First-principles data

formula  space group  case  experimental value  method  remark  result
monoclinic ordered In0.2Ga0.8As0.8Sb0.2  Cm  -  -  HSE  -  calculated energy band gap 0.8 eV
cubic Pt6GaSn  Fm-3m  at a pressure of 12 GPa  -  HSE  -  average DOS within approximately ±0.2 eV of the Fermi level 0.339 states/eV per atom
monoclinic Pd3Pt3Ge8  P2/m  ordered, space group P2/m, 100% unlike pairs  -  GGA-PBEsol  -  E_f -0.4 eV atom⁻¹
GaAl2C  P63/mmc  -  -  MACE-MPA-0 (machine-learned potential)  -  arithmetic mean of the Voigt and Reuss shear moduli 36.99 GPa; aggregate Young's modulus Y (VRH) 96.93 GPa; C11 175.6 GPa; C12 58.20 GPa; C13 26.27 GPa; C33 194.7 GPa
tetragonal ordered Ti0.75Zr0.25O2  P-42m  -  -  GW (G0W0 from HSE06)  -  calculated energy band gap 4.3 eV
TiPtNiGa  F-43m  -  -  PET-OMat-S (machine-learned potential)  doubtful: the cell is unstable against strain in DFT  C11 158.2 GPa; C12 182.1 GPa; C44 30.09 GPa
monoclinic NiAl2S4  C2/m  -  -  LDA  -  mean atomic volume 16 A^3/atom
cubic CoPt7  Fm-3m  +2% biaxial strain in (001), no Poisson relaxation  -  HSE  -  calculated energy band gap 0.0 eV
Mn2Cr3AlS8  R-3m  -  -  rMS-RPBEl  -  max. atomic spin moment m_s 4.285 μB
triclinic ordered SnS1.5Se0.5  P-1  -  -  rev-vdW-DF2  -  E_f -0.5 eV atom⁻¹
trigonal Hf2Zr2NbS10  P3m1  at a pressure of 1.5 GPa  -  OFR2  -  average DOS within approximately ±0.4 eV of the Fermi level 0.208 states/eV per atom
trigonal KInBiH  P3m1  -  -  r²SCAN  -  electron band mass 0.04 m_0
orthorhombic In2SnS4  Cmcm  fixed Sc2SnS4 cell  -  GGA-PBEsol  -  average DOS within approximately ±0.4 eV of the Fermi level 0.135 states/eV per atom
monoclinic Ta2TiO6  C2/m  ordered, space group C2/m, 67% unlike pairs  -  r²SCAN-L  -  net spin moment 0.2 μ_B/atom
tetragonal Mo4CrMn3  P4/mmm  (001) in-plane biaxial strain of +3%  -  MACE-MPA-0 (machine-learned potential)  -  total energy per atom referenced to zero strain 23.27 meV per atom; mean in-plane stress (negative in compression) 8.786 GPa
orthorhombic WCu5  Amm2  (100) in-plane biaxial strain of -3%  -  PET-OMat-S (machine-learned potential)  -  mean atomic volume 12 A^3/atom
tetragonal La5Ag2Sn  I4/mcm  -  -  LDA  doubtful: it includes the strain energy of another functional's geometry  E_f -0.3 eV atom⁻¹
TiSn3Se8  -  2D slab, uniaxial strain of +1.5% in the sheet plane, transverse to the shortest primitive vector, no Poisson relaxation  -  r²SCAN  -  ionisation energy 6.1 eV
tetragonal CsK2MnSe4  I-42m  -  -  r²SCAN  -  calculated energy band gap 1.0 eV
CaIn3  Pm-3m  -  -  GGA-PBEsol  without LO-TO splitting  maximum zone-center phonon frequency (no LO-TO splitting) 185 cm-1
AlB2-type VB2  P6/mmm  -  -  vdW-DF2  -  average DOS within approximately ±0.4 eV of the Fermi level 0.395 states/eV per atom
orthorhombic ordered Ga0.2Al0.8As0.8Sb0.2  Imm2  (001) in-plane biaxial strain of +0.75%  -  HSE  -  calculated direct gap E_g,dir 1.632 eV; total energy per atom referenced to zero strain 0.984 meV per atom; mean in-plane stress (negative in compression) 0.729 GPa
trigonal Rb2Sn2SbBi  P3m1  -  -  GGA-PBEsol  -  mean atomic volume 39 A^3/atom
triclinic C6H10N22O4  P-1  at a pressure of 3 GPa  C6H10N22O4 (P-1) at ambient pressure: highest zone-centre phonon = 3417 cm⁻¹ (infrared)  r²SCAN+D3(BJ)  without LO-TO splitting  maximum zone-center phonon frequency (no LO-TO splitting) 3561 cm-1
orthorhombic ordered Hg0.75Zn0.25S  Amm2  -  -  PET-OMAD-S (machine-learned potential)  -  E_f -0.3 eV atom⁻¹
orthorhombic NiReS4  Cmmm  -  -  MGGAC  -  average DOS within approximately ±0.2 eV of the Fermi level 0.573 states/eV per atom
orthorhombic ZnP2  Pna2_1  -  ZnP2 (black modification (type 2)): band gap = 1.6 eV (single crystal, 2 K, from C exciton series, E parallel to c)  r²SCAN  -  calculated energy band gap 1.7 eV
hexagonal Zr6FeBi2  P-62m  -  a = 7.863, c = 3.717 Å (hexagonal Zr6CoAl2-type, 300 K, powder XRD)  r²SCAN  -  a 7.926 angstrom; c 3.653 angstrom; density ρ 8.533 g/cm3; average nearest-neighbour interatomic distance 2.854 angstrom
tetragonal WSe3  P4/mbm  -  -  GGA-PBEsol  -  mean atomic volume 35 A^3/atom
orthorhombic AuTaS3  Cmcm  at a pressure of 12 GPa  -  r²SCAN  -  maximum distance from S to its first-shell neighbors 2.703 angstrom; volumetric change -9.273 %
rhombohedral CaLa2SiO6  R-3  -  -  GGA-PBEsol  -  bulk modulus B_0 154 GPa
tetragonal V5Se2  I4/mmm  [100]–[001] shear strain: +3%  -  r²SCAN  -  average DOS within approximately ±0.2 eV of the Fermi level 0.824 states/eV per atom